DFT results

1. PtBS in P2_1/c, temperature: 300: Boltzmann equation in PET-MAD, on a structure that the potential relaxed and DFT didn't share of the lattice thermal conductivity that is tunnelling between modes at 300 K by the Boltzmann equation in a learned potential 0.28 %, share of the heat-carrying phonons' scattering that is by four-phonon collisions at 300 K by the Boltzmann equation in a learned potential 3.5 %, free path beyond which half of the heat is carried at 300 K by the Boltzmann equation in a learned potential 165.3 nm, lattice thermal conductivity along a at 300 K by the Boltzmann equation in a learned potential 16.39 W/(m K), lattice thermal conductivity along b at 300 K by the Boltzmann equation in a learned potential 37.44 W/(m K), lattice thermal conductivity along c at 300 K by the Boltzmann equation in a learned potential 27.54 W/(m K)
2. LuCuO2 in R-3m, temperature: 300: Boltzmann equation in PET-MAD, on a structure that the potential relaxed and DFT didn't share of the lattice thermal conductivity that is tunnelling between modes at 300 K by the Boltzmann equation in a learned potential 0.53 %, share of the heat-carrying phonons' scattering that is by four-phonon collisions at 300 K by the Boltzmann equation in a learned potential 10.7 %, free path beyond which half of the heat is carried at 300 K by the Boltzmann equation in a learned potential 88.7 nm, lattice thermal conductivity along a at 300 K by the Boltzmann equation in a learned potential 15.93 W/(m K), lattice thermal conductivity along b at 300 K by the Boltzmann equation in a learned potential 15.93 W/(m K), lattice thermal conductivity along c at 300 K by the Boltzmann equation in a learned potential 17.56 W/(m K)
3. Zn2GeO4 in Fd-3m, temperature: 300: Boltzmann equation in PET-MAD, on a structure that the potential relaxed and DFT didn't share of the lattice thermal conductivity that is tunnelling between modes at 300 K by the Boltzmann equation in a learned potential 4.78 %, share of the heat-carrying phonons' scattering that is by four-phonon collisions at 300 K by the Boltzmann equation in a learned potential 6.5 %, free path beyond which half of the heat is carried at 300 K by the Boltzmann equation in a learned potential 60.1 nm, lattice thermal conductivity along a at 300 K by the Boltzmann equation in a learned potential 11.49 W/(m K), lattice thermal conductivity along b at 300 K by the Boltzmann equation in a learned potential 11.49 W/(m K), lattice thermal conductivity along c at 300 K by the Boltzmann equation in a learned potential 11.49 W/(m K)
4. GeSi2N4 in P2_1/m, temperature: 300: Boltzmann equation in PET-MAD, on a structure that the potential relaxed and DFT didn't share of the lattice thermal conductivity that is tunnelling between modes at 300 K by the Boltzmann equation in a learned potential 0.00 %, share of the heat-carrying phonons' scattering that is by four-phonon collisions at 300 K by the Boltzmann equation in a learned potential 3.0 %, free path beyond which half of the heat is carried at 300 K by the Boltzmann equation in a learned potential 204.7 nm, lattice thermal conductivity along a at 300 K by the Boltzmann equation in a learned potential 57.98 W/(m K), lattice thermal conductivity along b at 300 K by the Boltzmann equation in a learned potential 151.12 W/(m K), lattice thermal conductivity along c at 300 K by the Boltzmann equation in a learned potential 54.39 W/(m K)
5. Y3Mg4In7Sn4N18 in P3, temperature: 300, grain: 50: Boltzmann equation in PET-MAD, on a structure that the potential relaxed and DFT didn't share of the lattice thermal conductivity that is tunnelling between modes at 300 K by the Boltzmann equation in a learned potential 1.00 %, share of the heat-carrying phonons' scattering that is by four-phonon collisions at 300 K by the Boltzmann equation in a learned potential 3.0 %, free path beyond which half of the heat is carried at 300 K by the Boltzmann equation in a learned potential 180.7 nm, lattice thermal conductivity along a at 300 K by the Boltzmann equation in a learned potential 16.88 W/(m K), lattice thermal conductivity along b at 300 K by the Boltzmann equation in a learned potential 16.88 W/(m K), lattice thermal conductivity along c at 300 K by the Boltzmann equation in a learned potential 17.09 W/(m K)
6. GeO2 in Pnma, temperature: 300: Boltzmann equation in PET-MAD, on a structure that the potential relaxed and DFT didn't share of the lattice thermal conductivity that is tunnelling between modes at 300 K by the Boltzmann equation in a learned potential 2.27 %, share of the heat-carrying phonons' scattering that is by four-phonon collisions at 300 K by the Boltzmann equation in a learned potential 2.6 %, free path beyond which half of the heat is carried at 300 K by the Boltzmann equation in a learned potential 61.5 nm, lattice thermal conductivity along a at 300 K by the Boltzmann equation in a learned potential 15.25 W/(m K), lattice thermal conductivity along b at 300 K by the Boltzmann equation in a learned potential 41.69 W/(m K), lattice thermal conductivity along c at 300 K by the Boltzmann equation in a learned potential 21.05 W/(m K) [measured: GeO2 (P42/mnm): thermal conductivity 52.9 W/(m K) (film, 1100 nm, along c, 300 K, time-domain thermoreflectance)]
7. Cs6BaPb8O12 in R3, temperature: 300: Boltzmann equation in PET-MAD, on a structure that the potential relaxed and DFT didn't share of the lattice thermal conductivity that is tunnelling between modes at 300 K by the Boltzmann equation in a learned potential 41.98 %, share of the heat-carrying phonons' scattering that is by four-phonon collisions at 300 K by the Boltzmann equation in a learned potential 17.4 %, free path beyond which half of the heat is carried at 300 K by the Boltzmann equation in a learned potential 14.5 nm, lattice thermal conductivity along a at 300 K by the Boltzmann equation in a learned potential 0.51 W/(m K), lattice thermal conductivity along b at 300 K by the Boltzmann equation in a learned potential 0.51 W/(m K), lattice thermal conductivity along c at 300 K by the Boltzmann equation in a learned potential 0.47 W/(m K)
8. BaBe5As2P2 in I-4m2, temperature: 300: Boltzmann equation in PET-MAD, on a structure that the potential relaxed and DFT didn't share of the lattice thermal conductivity that is tunnelling between modes at 300 K by the Boltzmann equation in a learned potential 5.55 %, share of the heat-carrying phonons' scattering that is by four-phonon collisions at 300 K by the Boltzmann equation in a learned potential 6.9 %, free path beyond which half of the heat is carried at 300 K by the Boltzmann equation in a learned potential 12.3 nm, lattice thermal conductivity along a at 300 K by the Boltzmann equation in a learned potential 7.47 W/(m K), lattice thermal conductivity along b at 300 K by the Boltzmann equation in a learned potential 7.47 W/(m K), lattice thermal conductivity along c at 300 K by the Boltzmann equation in a learned potential 2.49 W/(m K)
9. BaCuGe2O6 in Pbca, temperature: 300: Boltzmann equation in PET-OMat, on a structure that the potential relaxed and DFT didn't share of the lattice thermal conductivity that is tunnelling between modes at 300 K by the Boltzmann equation in a learned potential 37.63 %, share of the heat-carrying phonons' scattering that is by four-phonon collisions at 300 K by the Boltzmann equation in a learned potential 11.5 %, free path beyond which half of the heat is carried at 300 K by the Boltzmann equation in a learned potential 8.5 nm, lattice thermal conductivity along a at 300 K by the Boltzmann equation in a learned potential 1.03 W/(m K), lattice thermal conductivity along b at 300 K by the Boltzmann equation in a learned potential 1.26 W/(m K), lattice thermal conductivity along c at 300 K by the Boltzmann equation in a learned potential 1.52 W/(m K)
10. Lu2GeS5 in C2/m, temperature: 300: Boltzmann equation in PET-MAD, on a structure that the potential relaxed and DFT didn't share of the lattice thermal conductivity that is tunnelling between modes at 300 K by the Boltzmann equation in a learned potential 2.82 %, share of the heat-carrying phonons' scattering that is by four-phonon collisions at 300 K by the Boltzmann equation in a learned potential 10.2 %, free path beyond which half of the heat is carried at 300 K by the Boltzmann equation in a learned potential 74.5 nm, lattice thermal conductivity along a at 300 K by the Boltzmann equation in a learned potential 5.45 W/(m K), lattice thermal conductivity along b at 300 K by the Boltzmann equation in a learned potential 3.22 W/(m K), lattice thermal conductivity along c at 300 K by the Boltzmann equation in a learned potential 5.22 W/(m K)
11. Zn4B6O13 in I-43m, temperature: 300, grain: 20: Boltzmann equation in PET-MAD, on a structure that the potential relaxed and DFT didn't share of the lattice thermal conductivity that is tunnelling between modes at 300 K by the Boltzmann equation in a learned potential 2.10 %, share of the heat-carrying phonons' scattering that is by four-phonon collisions at 300 K by the Boltzmann equation in a learned potential 5.0 %, free path beyond which half of the heat is carried at 300 K by the Boltzmann equation in a learned potential 160.5 nm, lattice thermal conductivity along a at 300 K by the Boltzmann equation in a learned potential 27.36 W/(m K), lattice thermal conductivity along b at 300 K by the Boltzmann equation in a learned potential 27.36 W/(m K), lattice thermal conductivity along c at 300 K by the Boltzmann equation in a learned potential 27.36 W/(m K) [measured: thermal conductivity 30 W/(m K) (298 K)]
12. ScSbO4 in Cmmm, temperature: 300: Boltzmann equation in PET-MAD, on a structure that the potential relaxed and DFT didn't share of the lattice thermal conductivity that is tunnelling between modes at 300 K by the Boltzmann equation in a learned potential 1.00 %, share of the heat-carrying phonons' scattering that is by four-phonon collisions at 300 K by the Boltzmann equation in a learned potential 4.0 %, free path beyond which half of the heat is carried at 300 K by the Boltzmann equation in a learned potential 56.2 nm, lattice thermal conductivity along a at 300 K by the Boltzmann equation in a learned potential 18.43 W/(m K), lattice thermal conductivity along b at 300 K by the Boltzmann equation in a learned potential 29.65 W/(m K), lattice thermal conductivity along c at 300 K by the Boltzmann equation in a learned potential 49.19 W/(m K)
13. CaSiTeO6 in P312, temperature: 300: Boltzmann equation in PET-MAD, on a structure that the potential relaxed and DFT didn't share of the lattice thermal conductivity that is tunnelling between modes at 300 K by the Boltzmann equation in a learned potential 1.18 %, share of the heat-carrying phonons' scattering that is by four-phonon collisions at 300 K by the Boltzmann equation in a learned potential 2.9 %, free path beyond which half of the heat is carried at 300 K by the Boltzmann equation in a learned potential 47.5 nm, lattice thermal conductivity along a at 300 K by the Boltzmann equation in a learned potential 17.65 W/(m K), lattice thermal conductivity along b at 300 K by the Boltzmann equation in a learned potential 17.65 W/(m K), lattice thermal conductivity along c at 300 K by the Boltzmann equation in a learned potential 6.78 W/(m K)
14. BaLa3BiSi3O13 in P2_1, temperature: 300: Boltzmann equation in PET-MAD, on a structure that the potential relaxed and DFT didn't share of the lattice thermal conductivity that is tunnelling between modes at 300 K by the Boltzmann equation in a learned potential 61.55 %, share of the heat-carrying phonons' scattering that is by four-phonon collisions at 300 K by the Boltzmann equation in a learned potential 18.0 %, free path beyond which half of the heat is carried at 300 K by the Boltzmann equation in a learned potential 1.6 nm, lattice thermal conductivity along a at 300 K by the Boltzmann equation in a learned potential 0.79 W/(m K), lattice thermal conductivity along b at 300 K by the Boltzmann equation in a learned potential 0.82 W/(m K), lattice thermal conductivity along c at 300 K by the Boltzmann equation in a learned potential 0.79 W/(m K)
15. CsGdO2 in P6_3/mmc, temperature: 300: Boltzmann equation in PET-OMat, on a structure that the potential relaxed and DFT didn't share of the lattice thermal conductivity that is tunnelling between modes at 300 K by the Boltzmann equation in a learned potential 5.00 %, share of the heat-carrying phonons' scattering that is by four-phonon collisions at 300 K by the Boltzmann equation in a learned potential 11.4 %, free path beyond which half of the heat is carried at 300 K by the Boltzmann equation in a learned potential 15.6 nm, lattice thermal conductivity along a at 300 K by the Boltzmann equation in a learned potential 4.59 W/(m K), lattice thermal conductivity along b at 300 K by the Boltzmann equation in a learned potential 4.59 W/(m K), lattice thermal conductivity along c at 300 K by the Boltzmann equation in a learned potential 2.61 W/(m K)
16. Ru2TiSn in Fm-3m, temperature: 300: Boltzmann equation in PET-MAD, on a structure that the potential relaxed and DFT didn't share of the lattice thermal conductivity that is tunnelling between modes at 300 K by the Boltzmann equation in a learned potential 0.72 %, share of the heat-carrying phonons' scattering that is by four-phonon collisions at 300 K by the Boltzmann equation in a learned potential 6.6 %, free path beyond which half of the heat is carried at 300 K by the Boltzmann equation in a learned potential 39.4 nm, lattice thermal conductivity along a at 300 K by the Boltzmann equation in a learned potential 24.65 W/(m K), lattice thermal conductivity along b at 300 K by the Boltzmann equation in a learned potential 24.65 W/(m K), lattice thermal conductivity along c at 300 K by the Boltzmann equation in a learned potential 24.65 W/(m K)
17. GeIr2S3 in P2_1, temperature: 300, grain: 20: Boltzmann equation in PET-MAD, on a structure that the potential relaxed and DFT didn't share of the lattice thermal conductivity that is tunnelling between modes at 300 K by the Boltzmann equation in a learned potential 1.09 %, share of the heat-carrying phonons' scattering that is by four-phonon collisions at 300 K by the Boltzmann equation in a learned potential 4.4 %, free path beyond which half of the heat is carried at 300 K by the Boltzmann equation in a learned potential 101.7 nm, lattice thermal conductivity along a at 300 K by the Boltzmann equation in a learned potential 10.51 W/(m K), lattice thermal conductivity along b at 300 K by the Boltzmann equation in a learned potential 10.47 W/(m K), lattice thermal conductivity along c at 300 K by the Boltzmann equation in a learned potential 10.39 W/(m K)
18. GdLuO3 in R-3, temperature: 300: Boltzmann equation in PET-OMat, on a structure that the potential relaxed and DFT didn't share of the lattice thermal conductivity that is tunnelling between modes at 300 K by the Boltzmann equation in a learned potential 3.87 %, share of the heat-carrying phonons' scattering that is by four-phonon collisions at 300 K by the Boltzmann equation in a learned potential 4.1 %, free path beyond which half of the heat is carried at 300 K by the Boltzmann equation in a learned potential 71.6 nm, lattice thermal conductivity along a at 300 K by the Boltzmann equation in a learned potential 9.26 W/(m K), lattice thermal conductivity along b at 300 K by the Boltzmann equation in a learned potential 9.26 W/(m K), lattice thermal conductivity along c at 300 K by the Boltzmann equation in a learned potential 8.28 W/(m K)
19. MgSb2 in I4_122, temperature: 300: Boltzmann equation in PET-MAD, on a structure that the potential relaxed and DFT didn't share of the lattice thermal conductivity that is tunnelling between modes at 300 K by the Boltzmann equation in a learned potential 1.12 %, share of the heat-carrying phonons' scattering that is by four-phonon collisions at 300 K by the Boltzmann equation in a learned potential 10.5 %, free path beyond which half of the heat is carried at 300 K by the Boltzmann equation in a learned potential 66.5 nm, lattice thermal conductivity along a at 300 K by the Boltzmann equation in a learned potential 3.44 W/(m K), lattice thermal conductivity along b at 300 K by the Boltzmann equation in a learned potential 3.44 W/(m K), lattice thermal conductivity along c at 300 K by the Boltzmann equation in a learned potential 4.75 W/(m K)
20. LiCdGa3As4 in P-43m, temperature: 300: Boltzmann equation in PET-MAD, on a structure that the potential relaxed and DFT didn't share of the lattice thermal conductivity that is tunnelling between modes at 300 K by the Boltzmann equation in a learned potential 1.16 %, share of the heat-carrying phonons' scattering that is by four-phonon collisions at 300 K by the Boltzmann equation in a learned potential 11.1 %, free path beyond which half of the heat is carried at 300 K by the Boltzmann equation in a learned potential 125.3 nm, lattice thermal conductivity along a at 300 K by the Boltzmann equation in a learned potential 11.06 W/(m K), lattice thermal conductivity along b at 300 K by the Boltzmann equation in a learned potential 11.06 W/(m K), lattice thermal conductivity along c at 300 K by the Boltzmann equation in a learned potential 11.06 W/(m K)
21. OsIrZnGa3 in C2, temperature: 300: Boltzmann equation in PET-MAD, on a structure that the potential relaxed and DFT didn't share of the lattice thermal conductivity that is tunnelling between modes at 300 K by the Boltzmann equation in a learned potential 4.00 %, share of the heat-carrying phonons' scattering that is by four-phonon collisions at 300 K by the Boltzmann equation in a learned potential 6.0 %, free path beyond which half of the heat is carried at 300 K by the Boltzmann equation in a learned potential 20.1 nm, lattice thermal conductivity along a at 300 K by the Boltzmann equation in a learned potential 4.74 W/(m K), lattice thermal conductivity along b at 300 K by the Boltzmann equation in a learned potential 3.48 W/(m K), lattice thermal conductivity along c at 300 K by the Boltzmann equation in a learned potential 4.78 W/(m K)
22. YScO3 in P63cm, temperature: 300: Boltzmann equation in PET-MAD, on a structure that the potential relaxed and DFT didn't share of the lattice thermal conductivity that is tunnelling between modes at 300 K by the Boltzmann equation in a learned potential 6.44 %, share of the heat-carrying phonons' scattering that is by four-phonon collisions at 300 K by the Boltzmann equation in a learned potential 5.3 %, free path beyond which half of the heat is carried at 300 K by the Boltzmann equation in a learned potential 59.1 nm, lattice thermal conductivity along a at 300 K by the Boltzmann equation in a learned potential 10.59 W/(m K), lattice thermal conductivity along b at 300 K by the Boltzmann equation in a learned potential 10.59 W/(m K), lattice thermal conductivity along c at 300 K by the Boltzmann equation in a learned potential 10.47 W/(m K) [measured: YScO3 (cubic sesquioxide, Ia-3): thermal conductivity 4.1 W/(m K) (single crystal, undoped)]
23. NiPd2S3 in P4_2/mmc, temperature: 300: Boltzmann equation in PET-MAD, on a structure that the potential relaxed and DFT didn't share of the lattice thermal conductivity that is tunnelling between modes at 300 K by the Boltzmann equation in a learned potential 1.00 %, share of the heat-carrying phonons' scattering that is by four-phonon collisions at 300 K by the Boltzmann equation in a learned potential 6.4 %, free path beyond which half of the heat is carried at 300 K by the Boltzmann equation in a learned potential 75.8 nm, lattice thermal conductivity along a at 300 K by the Boltzmann equation in a learned potential 26.82 W/(m K), lattice thermal conductivity along b at 300 K by the Boltzmann equation in a learned potential 26.82 W/(m K), lattice thermal conductivity along c at 300 K by the Boltzmann equation in a learned potential 9.77 W/(m K)
24. Ca2SF2 in P-3m1, temperature: 300: Boltzmann equation in PET-MAD, on a structure that the potential relaxed and DFT didn't share of the lattice thermal conductivity that is tunnelling between modes at 300 K by the Boltzmann equation in a learned potential 13.68 %, share of the heat-carrying phonons' scattering that is by four-phonon collisions at 300 K by the Boltzmann equation in a learned potential 10.0 %, free path beyond which half of the heat is carried at 300 K by the Boltzmann equation in a learned potential 12.7 nm, lattice thermal conductivity along a at 300 K by the Boltzmann equation in a learned potential 5.38 W/(m K), lattice thermal conductivity along b at 300 K by the Boltzmann equation in a learned potential 5.38 W/(m K), lattice thermal conductivity along c at 300 K by the Boltzmann equation in a learned potential 6.35 W/(m K)